First-principles data

With MACE-MPA-0 (machine-learned potential), we obtain for Ga2 N1 P1 (space group P4/mmm, tetragonal) a volume per atom of 13.3 Å^3/atom.
Calculations on Ca1 Mg1 O6 Sc1 W1 (space group Cm, monoclinic) with HSE yield a volume per atom of 11.5 Å^3/atom.
Calculations on SiGe4C (space group P3m1) (at 4.5 GPa) with GFN1-xTB (tight binding) yield a volume per atom of 19.4 Å^3/atom.
Calculations on Cr1 Cu1 Te4 (space group P2/m, monoclinic) ((100) plane strained biaxially by +1.5%) with r²SCAN+rVV10 yield a volume per atom of 26.6 Å^3/atom.
Calculations on AlB2-type YB₂ with HSE yield a volume per atom of 12.0 Å^3/atom. Experimentally, it has a volume of 11.98 Å³/atom (diffraction).
With GGA-PBEsol, we obtain for C1 Sc8 Si5 (space group I4̄, tetragonal) a volume per atom of 18.0 Å^3/atom.
Calculations on Cu2 Gd2 Ge1 Sn1 (space group P6̄m2, hexagonal) with r²SCAN yield a volume per atom of 21.0 Å^3/atom.
Calculations on Ba2 Ge1 Pb1 Zn2 (space group Amm2, orthorhombic) with GGA-PBEsol yield a volume per atom of 29.3 Å^3/atom.
With PBE0, we obtain for Fr2KLaI6 (space group Fm-3m) a volume per atom of 55.4 Å^3/atom.
Calculations on Cd1 Ge2 P3 Sb1 Zn1 (space group P1, triclinic) (pressurized to 8 GPa) with r²SCAN yield a volume per atom of 21.1 Å^3/atom.
With r²SCAN+D3(BJ), we obtain for Br1 I2 Sc1 (space group Cm, monoclinic) a volume per atom of 42.8 Å^3/atom.
With GGA-PBEsol, we obtain for Al1 Ge5 Ni4 Ru2 (space group I4/mmm, tetragonal) a volume per atom of 12.7 Å^3/atom.
With MS-B86bl, we obtain for Ni1 Si1 Y1 (space group P6₃/mmc, hexagonal) a volume per atom of 18.2 Å^3/atom.
With SOGGA, we obtain for Cr1 Ti2 (space group Cmcm, orthorhombic) ((001) plane strained biaxially by -1.5%) a volume per atom of 14.3 Å^3/atom.
Calculations on S3 Si1 Tl1 (space group P3̄1m, trigonal) with HSE06+D3 yield a volume per atom of 23.0 Å^3/atom.
Calculations on Ni1 Pt1 Ti1 Zn1 (space group F222, orthorhombic) with PET-OMat-S (machine-learned potential) yield a volume per atom of 13.8 Å^3/atom.
Calculations on Ni6 Sn1 Ta1 (space group P4/mmm, tetragonal) ((110) plane strained biaxially by +2%) with r²SCAN+rVV10 yield a volume per atom of 12.5 Å^3/atom.
Calculations on Fe5 Hf1 (space group Cmmm, orthorhombic) with GGA-PBEsol yield a volume per atom of 12.3 Å^3/atom.
Calculations on ordered Zr₀.₅Ti₀.₅Si (space group Pmc2₁, orthorhombic) with r²SCAN yield a volume per atom of 16.3 Å^3/atom.
With r²SCAN+SOC, we obtain for Ca3 Os1 Sc2 (space group P4/mmm, tetragonal) a volume per atom of 28.6 Å^3/atom.
With DFT-LDA, we obtain for Al1 Li2 Pd1 (space group F4̄3m, cubic) a volume per atom of 13.3 Å^3/atom. Experimentally, it has a volume of 13.72 Å³/atom (diffraction).
Calculations on Be3 S2 Se2 Zn1 (space group R3m, rhombohedral) with GGA-PBEsol yield a volume per atom of 16.8 Å^3/atom.
Calculations on Al3 Cu1 La1 (space group I4mm, tetragonal) with BLYP yield a volume per atom of 20.9 Å^3/atom.
Calculations on MgCd2S2Se (space group Imm2) (at 1 GPa) with GGA-PBEsol yield a volume per atom of 24.7 Å^3/atom.